formula, space group, system, functional, remark, result, measured
CaGa2O6Sn, R-3, under 3 GPa, GGA-PBEsol, -, ρ_calc 5.181 g cm⁻³; average distance from each atom to its closest neighbor 1.983 Å; avg. NN distance at the Ga site (3 neighbors) 1.928 Å, -
GeSi3, Cmcm, -, GW (G0W0 from PBEsol), -, theoretical direct band gap 1.047 eV, -
pyrite-type PdSb2, -, -, GGA-PBE, -, V/N 23.5 Å^3/atom, volume 22.45 Å³/atom (diffraction)
In3Sb, Pmm2, -1.2% (100) biaxial strain, LDA, -, V/N 24.9 Å^3/atom, -
In4S2SeTe, P3m1, +0.5% (0001) biaxial strain, PBE+D3(BJ), -, unit cell dimension a 4.059 Å; c 16.58 Å; ρ_calc 5.125 g cm⁻³; average distance from each atom to its closest neighbor 2.657 Å; shortest S–neighbor distance in the first coordination shell 2.582 Å; d_max from S to its first coordination shell 2.584 Å, -
Al3Ga4N8Sc, Pm, "ε_[100] = -3%, uniaxial", r²SCAN, -, unit cell dimension a 5.360 Å; b-axis length 3.224 Å; c 10.41 Å; ρ_calc 4.770 g cm⁻³; average distance from each atom to its closest neighbor 1.914 Å; shortest Sc–neighbor distance in the first coordination shell 2.010 Å, -
CoFeNiPd, Pmmm, -, SevenNet-0 (machine-learned potential), -, B0 140 GPa, -
BGaK2O4, F-43m, -, r²SCAN, -, unit cell dimension a 7.547 Å; ρ_calc 3.441 g cm⁻³; average distance from each atom to its closest neighbor 1.927 Å; shortest O–neighbor distance in the first coordination shell 1.471 Å; d_max from O to its first coordination shell 1.471 Å, -
KErH2, P-3m1, -, r²SCAN, -, V/N 20.0 Å^3/atom, -
57R-CSi, -, -, r²SCAN, doubtful: it includes the strain energy of another functional's geometry, formation enthalpy -0.36 eV per atom, "CSi (phase not stated): formation enthalpy -15 kcal/mol, or -0.325 eV/atom (298 K)"
Ag2Bi2Cs3K, Pm, -, RPBE, -, theoretical bandgap energy 0.85 eV, -
gray antimony (Sb), -, "ε_[0001] = -0.75%, uniaxial", GGA-PBEsol, -, theoretical bandgap energy 0.00 eV, unstrained Sb (amorphous): band gap 0.1 eV
Y3LuO6, R3, +1.2% biaxial strain in the (0001) plane, SevenNet-0 (machine-learned potential), -, V/N 14.8 Å^3/atom, -
B6N5P, R3, -2.4% (0001) biaxial strain, GGA-PBEsol, -, unit cell dimension a 4.507 Å; c 13.31 Å; ρ_calc 3.529 g cm⁻³; average distance from each atom to its closest neighbor 1.579 Å; shortest P–neighbor distance in the first coordination shell 1.792 Å; d_max from P to its first coordination shell 1.814 Å, -
Ba2CoCuO6, P-3m1, "ε_[0001] = -1.5%, uniaxial", GGA-PBEsol, doubtful, average Poisson strain 0.291 %, -
CdH2O2, -, free-standing 2D crystal, PET-OMat-S (machine-learned potential), without LO-TO splitting, highest-frequency Γ mode without LO–TO splitting 3788 cm^-1, -
CrBr3, -, sheet, HSEsol, -, electron affinity 4.60 eV, -
L12 GaNi3, -, -, r2SCAN+rVV10, -, DOS near EF (about ±0.2 eV) 0.598 states/eV per atom; mean Fermi speed 3.052 10⁵ m/s; electron spin polarization in an energy window around EF -62.17 %; Voigt–Reuss–Hill shear modulus 91.53 GPa; Young's modulus (Voigt–Reuss–Hill average) 239.2 GPa; C11 273.4 GPa, C11 191.1 GPa (rectangular parallelepiped resonance)
GaIn2P3, Cc, -, MACE-MPA-0 (machine-learned potential), -, V/N 24.7 Å^3/atom, -
zincblende GaN, F-43m, -, GGA-PBEsol, -, ρ_calc 6.110 g cm⁻³; average distance from each atom to its closest neighbor 1.948 Å; unit cell dimension a 4.498 Å; avg. NN distance at the Ga site (4 neighbors) 1.948 Å, "density 6.08 g/cm³ (zincblende), a = 4.52 Å (3C, 298 K)"
AgHg2N, P4/mmm, -, MS2, doubtful: it includes the strain energy of another functional's geometry, formation enthalpy 0.91 eV per atom, -
MgSi8Ti11, P4/m, -1.6% (001) biaxial strain, WC, -, DOS near EF (about ±0.4 eV) 0.750 states/eV per atom, -
Hg2ZnTe3, C2, -1% biaxial strain in the (001) plane, Stillinger-Weber (force field), doubtful: it relaxed to a cell whose proportions differ from the given one's by over 8%, V/N 29.1 Å^3/atom, -
MgFeF4, Cmmm, -1.5% uniaxial strain along [001], B3LYP, -, largest single-site spin moment (m_max) 3.732 Bohr magnetons, -
HfPt3Se8, -, "sheet, +0.8% biaxial strain in its plane", GGA-PBEsol, -, strain energy per atom 0.957 meV/atom; avg. in-plane σ2D (tension > 0) 0.616 N/m, -
BaO6SrZr2, Fm-3m, -, PBE0@PBE, -, theoretical bandgap energy 5.83 eV, -
PbMgI4, R-3m, -, LDA, -, directional harmonic mean hole mass ⟨1/mh*⟩⁻¹ 0.915 m₀, -
ErSmMn12As7, P-6, -, GGA-PBE, -, formation enthalpy -0.37 eV per atom, -
BiF5, I4/m, -, HSE06@PBE, -, theoretical direct band gap 4.181 eV, -
Hf2NbO8Zr, P-42m, -, SevenNet-0 (machine-learned potential), without LO-TO splitting, highest-frequency Γ mode without LO–TO splitting 633 cm^-1, -
Ag3Al5, P4/mmm, +3% (001) biaxial strain, EAM (force field), -, V/N 17.1 Å^3/atom, -
Pt2S3Se, P3m1, -, optB88-vdW, -, theoretical bandgap energy 0.00 eV, -